We ran r²SCAN on an isolated Zr solute atom in MgSi in P2_1/m and found that its Zr solution enthalpy is -1.42 eV, its solution enthalpy ΔH_sol of Zr at the solid solubility limit is 0.55 eV and its relaxation volume of the Zr solute is -4.3 Å3.
We ran HSE on trirutile CoTa2O6 and found that its ΔE_f is -2.66 eV/atom.
When a (210) slab of WMo2O6 in P4_2/mnm is calculated with r²SCAN+U, the surface formation energy is 1.54 J m-2.
When Ta4Ge4P in P1 (without spin polarization) is calculated with r²SCAN, the mass density is 11.67 g/cm³, the cohesive energy per atom is 5.72 eV/atom and the N(E_F) is 0.45 per eV per atom.
We ran r²SCAN on telluronevskite (Bi3TeSe2) (temperature: 300, doping: 20) and found that its calculated E_g with SOC (negative values indicate band overlap) is 0.02 eV.
We ran band alignment in G0W0 (on r²SCAN's bands) on the (110) surface of zinc-blende CdS in F-43m and found that its quasiparticle ionisation energy (IE) from G_0W_0 is 7.18 eV and its electron affinity χ of the lowest-energy surface from G_0W_0 is 4.85 eV. As measured, CdS (P63mc) has an electron affinity of 4.8 eV (single crystal, photoemission). As measured, CdS (phase not stated) has an ionisation energy of 6.7 eV (single crystal, (110) face, 1x1 surface).
We ran r²SCAN+rVV10 on GdLuI6 in R3 and found that its shear modulus is 8 GPa and its Young's modulus is 19 GPa.
When In2W3O12 in Pbcn is calculated with r²SCAN, the equilibrium crystal shape (ECS) elongation is 1.09, the equilibrium crystal shape (ECS) flatness is 1.249, the mean specific surface energy of the Wulff polyhedron is 0.57 J m-2, the E_f of a 5 nm nanoparticle is -2.081 eV/atom and the sphericity Ψ of the equilibrium particle shape is 0.91.
When a (110) slab of SrCu9Si4 in I4/mcm is calculated with r²SCAN, the E_vac − E_F is 3.28 eV.
When zinc-blende CdTe (put: acceptor, on: cation, density: 19, kelvin: 700, level: hse06-edges) is calculated with py-sc-fermi, on r²SCAN's energies with HSE06's band edges, the log₁₀ of the hole density p (cm⁻³) at 700 K is 16.9 and the Fermi energy E_F above the valence band maximum at 700 K is 0.47 eV.
We ran r²SCAN on V2Fe3Pt3 in P4/mmm and found that its mass density is 13.17 g/cm³, its formation energy with respect to competing phases is 71 meV per atom, its cohesive energy per atom is 5.43 eV/atom and its N(E_F) is 0.75 per eV per atom.
When Mg3Ir3Si8 in F-43m is calculated with r²SCAN, the magnetic moment is 0.00 μB per atom.
When a (001) slab of Lu2RuAl4Ge2 in I4/mmm is calculated with r²SCAN, the E_vac − E_F is 3.24 eV.
When MgHg2 in I4/mmm is calculated with GGA-PBEsol, the shear modulus is 15 GPa and the Young's modulus is 42 GPa.
When YRuO3 in Pnma is calculated with r²SCAN, the largest atom-resolved magnetic moment is 0.58 Bohr magnetons, the magnetization is 0.00 T and the energetic preference for ferromagnetism over the lowest-lying alternative ordering is -9 meV per magnetic atom. In experiments on it, the ordered moment is 0.33 μB (for Ru, 1.7 K, neutron powder diffraction).
When the (210) surface of Na in Fm-3m is calculated with r²SCAN, the surface formation energy is 0.27 J m-2. Experimentally, Na (bcc, Im-3m) has a mean surface energy of 0.273 J/m² (polycrystal, ultrasonic measurement).
We ran r²SCAN on PtAgBi2 in P-3m1 and found that its ΔE_O* (r2SCAN) is 1.141 eV, its r²SCAN adsorption energy of OOH is 3.59 eV and its ΔE(O*) − ΔE(OOH*) computed with r2SCAN is -2.45 eV.
When the (105) surface of LuNiGe2 in Immm is calculated with r²SCAN (remark: on (105), with the saddle 0.52 eV below the gas), the E_a(H2S(g) dissociative adsorption, r2SCAN) is 0.00 eV.
We ran r²SCAN on the (11-20) surface of NiCuBi2 in P-3m1 (no spin) and found that its surface formation energy is 0.76 J m-2.
When SnIrO4 in P2_1/c is calculated with r²SCAN, the volume per atom is 11.4 Å^3/atom.
When a (211) slab of ZrMoMn in Imma is calculated with r²SCAN, the E_vac − E_F is 3.90 eV.
We ran RPA, on RPBE's structures on a (001) slab of MnFePd6 in P4/mmm and found that its E_ads(H) from the RPA is -0.45 eV.
We ran HSE06+D3 on RbTaB2O6 in Pmn2_1 and found that its calculated lowest direct bandgap is 5.52 eV, its calculated fundamental gap including spin–orbit effects is 5.19 eV, its mass density is 4.67 g/cm³ and its formation energy with respect to competing phases is 12 meV per atom.
When the (111) surface of Ga in Fm-3m is calculated with r²SCAN, the surface formation energy is 0.43 J m-2. When Ga (Cmce) is measured, the mean surface energy is 0.77 J/m² (293 K).